Calculated properties

With DFT (PBEsol), we obtain for Fe2InP (P21) (-2.4% biaxial strain in the (100) plane) a longest distance from Fe to its first shell of neighbours of 2.262 Å and a strain normal to the (100) plane of 2.665 %. Calculations on TaVMoSi₆ (P2) with DFT (PBE) yield a computed band gap of 0.00 eV. With DFT (PBEsol), we obtain for Bi₂RuCoO₆ (P4/mmm) a density of states within about 0.2 eV of the Fermi level of 0.705 states/eV per atom, a spin polarisation near the Fermi level of -41.25 % and a largest spin moment on one atom of 1.831 μB. With HSE06@PBE, we obtain for chalcopyrite MgSiP₂ (I-42d) (+0.8% uniaxial strain along [001]) a computed smallest direct gap of 1.984 eV. Measurements on unstrained MgSiP2 (chalcopyrite, I-42d) find a band gap of 2.03 eV (298 K, pseudodirect, E perpendicular to c, photoconductivity). With DFT-LDA, we obtain for CdMg2Sn (F-43m) a computed band gap of 0.00 eV. Calculations on rocksalt ScP with DFT (PBEsol) yield a formation energy of -1.56 eV/atom. When it is measured, the formation enthalpy is -1.78 eV/atom (298 K, Knudsen effusion at 1767-2209 K). With WC, we obtain for gamma TiAl a computed band gap of 0.00 eV. Experiment gives TiAl (phase not stated) a band gap of 0 eV (metallic, no gap). Calculations on Ga₂AlSb₃ (Pm) (-1% uniaxial strain along [001]) with HSE06@PBE yield a computed band gap of 0.85 eV. Calculations on CaMn2As2 (P-3m1) (-2% biaxial strain in the (0001) plane) with DFT (PBEsol) yield a largest spin moment on one atom of 3.376 μB. Calculations on In3Ga2Sb5 (Cm) with PET-MAD-S 1.6+D3(BJ) (machine-learned potential) yield a lowest optical phonon at the zone centre (negative if imaginary) of 41.72 cm⁻¹. With SevenNet-0 (machine-learned potential), we obtain for LaScO3 (P2/m) a volume of 14.3 Å³/atom. Measurements on LaScO3 (Pnma) find a volume of 13.31 Å³/atom (diffraction). Calculations on W3Zr5Si6Ge2 (Pmm2) with DFT (PBEsol) yield a formation energy of -0.33 eV/atom. Calculations on Be4PdZn (F-43m) with DFT (PBEsol) yield a volume of 9.4 Å³/atom. Calculations on CoTa2O6 (P42/mnm) (no spin) with PBEsol0 (remark: doubtful: it includes the strain energy of another functional's geometry) yield an energy relative to the ferromagnetic start of 2060 meV per Co atom. With DFT (PBEsol), we obtain for Mn₂Co₄GeSb (R-3m) (-3% biaxial strain in the (0001) plane) a net magnetic moment of 1.27 μB/atom. With PBEsol+D3(BJ), we obtain for LiAg3O2 (Pn-3m) (remark: doubtful: it includes the strain energy of another functional's geometry) a formation energy of -0.14 eV/atom. With PBE+D3(BJ), we obtain for WReS4 (P-6m2) a volume of 17.1 Å³/atom. With non-SCC DFTB (tight binding), we obtain for wurtzite SiC (-1.5% biaxial strain in the (0001) plane) an energy relative to the unstrained cell of 8.716 meV/atom and a mean in-plane stress, positive in tension of -9.271 GPa. Calculations on PbSn₄Te₅ (I4/mmm) with r2SCAN meta-GGA yield a density of 6.664 g/cm³, a mean distance to the nearest neighbour of 3.174 Å, a lattice constant a of 4.531 Å, a lattice constant c of 32.04 Å and a mean distance from the Te site to its 6 nearest neighbours of 3.204 Å. With DFT (PBEsol), we obtain for CaMnFeP₂ (I-4m2) (+2% biaxial strain in the (001) plane, other dimensions held) a mean distance to the nearest neighbour of 2.382 Å, a shortest distance from P to its first shell of neighbours of 2.207 Å and a longest distance from P to its first shell of neighbours of 2.207 Å. Calculations on CeLaTa₂Se₂ (P4mm) with SevenNet-l3i5 (machine-learned potential) yield a lowest optical phonon at the zone centre (negative if imaginary) of 28.34 cm⁻¹. With GW (G0W0 from PBE), we obtain for ordered In₀.₇₅Al₀.₂₅P₀.₅As₀.₅ (Cm) (+2% biaxial strain in the (001) plane) a computed band gap of 0.98 eV. Calculations on CuInAl4S8 (R3m) with DFT (PBE) yield a lattice constant a of 7.174 Å, a lattice constant c of 17.78 Å, a density of 3.411 g/cm³, a mean distance to the nearest neighbour of 2.345 Å, a shortest distance from Al to its first shell of neighbours of 2.319 Å and a longest distance from Al to its first shell of neighbours of 2.561 Å. With DFT-LDA, we obtain for rhombohedral InSe a volume of 27.5 Å³/atom. With EAM (force field), we obtain for NiAg (R-3m) a shear modulus (Hill average) of 37.02 GPa, a Young's modulus (Hill average) of 101.2 GPa, an elastic constant C11 of 189.6 GPa, an elastic constant C12 of 100.6 GPa, an elastic constant C13 of 90.76 GPa and an elastic constant C33 of 200.2 GPa. Calculations on β-Si₃N₄ (at 9 GPa) with DFT (PBEsol) yield a lowest optical phonon at the zone centre (negative if imaginary) of 166.4 cm⁻¹ and a mean electronic relative permittivity of 4.262. Experimentally, Si3N4 (P63/m) at ambient pressure has an electronic permittivity of 4. Calculations on ZrWO₅ (I4mm) with DFT-LDA yield a volume of 19.2 Å³/atom. Calculations on a sheet of Sb2O2ClBr (+4.8% uniaxial strain in its plane, at right angles to a shortest lattice vector) with HSE06@PBE yield a computed smallest direct gap of 2.753 eV. With DFT-LDA, we obtain for NbSn₂ (Fddd) (+0.5% uniaxial strain along [010]) a lattice constant a of 5.591 Å, a lattice constant b of 9.781 Å, a lattice constant c of 18.88 Å, a density of 8.502 g/cm³, a mean distance to the nearest neighbour of 2.854 Å and a shortest distance from Nb to its first shell of neighbours of 2.817 Å. As measured, NbSn2 (Fddd) has a = 5.648, b = 9.86, c = 19.127 Å (diffraction, on the paper's own axes). As measured, unstrained NbSn2 (Fddd) has a density of 8.08 g/cm³. With HSE06+D3(BJ)-ATM, we obtain for ordered Zn₀.₂₅Cd₀.₇₅O (P-43m) (-1% biaxial strain in the (001) plane) a computed smallest direct gap of 1.191 eV. As measured, unstrained Zn0.25Cd0.75O (alloy, Fm-3m) has an optical gap of 2.8 eV. With DFT (PBEsol), we obtain for δ-WN (P-6m2) (+0.8% biaxial strain in the (0001) plane) a volume of 10.2 Å³/atom. Experimentally, unstrained WN (P-6m2) has a volume of 10.23 Å³/atom (diffraction). Calculations on normal spinel Mg₂SnO₄ (Fd-3m) (at 5 GPa) with rigid-ion Morse (force field) yield a volume of 11.2 Å³/atom.